Calculated properties

Compound	Space group	System	Theory	Volume [Å³/atom]	measured
tetragonal BaRuNiAs₂	I-4m2, #119	-	HSE06	20.2	-
tetragonal TiNiPd₂	P4/mmm, #123	-	HISS	13.5	-
orthorhombic Pt₂Au	Fmmm, #69	-	EAM (force field)	15.8	-
rhombohedral HgSc₄As₄Se	R3m, #160	under uniaxial strain of -1.5% in the [11-20] direction	PBEsol	27.7	-
trigonal In₂GaAsSb₂	P3m1, #156	-	SevenNet-0+D3(BJ) (machine-learned potential)	30.7	-
triclinic Mg₄SbAs₇	P1, #1	-	WC	28.0	-
KHF2	R-3m	-	LDA	15.7	KHF2 (I4/mcm): volume = 13.68 Å³/atom (diffraction)
monoclinic Ba₂Nb₂O₇	C2/m, #12	-	mBEEF	20.6	-
AgHgInSe3	Cm	-	PET-OMat-S (machine-learned potential)	29.6	-
monoclinic Sr₂ThLi₂Te₅	C2/m, #12	-	HSE06	32.4	-
In3NP2	Imm2	-	r²SCAN	21.9	-
monoclinic NaGaAs	C2/m, #12	-3% (001) biaxial strain	PET-OMat-S (machine-learned potential)	23.3	-
orthorhombic Rb₂PtSe₂	Immm, #71	-	PBEsol	28.5	-
antifluorite Li₂O	-	+1.6% (110) biaxial strain	PET-MAD-S 1.6+D3(BJ) (machine-learned potential)	7.9	unstrained Li2O (Fm-3m): volume = 8.18 Å³/atom (diffraction)
cubic Sr₆N₂BiSb	Fm-3m, #225	-	PBEsol	27.5	-
orthorhombic SrCaAg₂Au₂Si₄	C222, #21	-	r²SCAN	19.4	-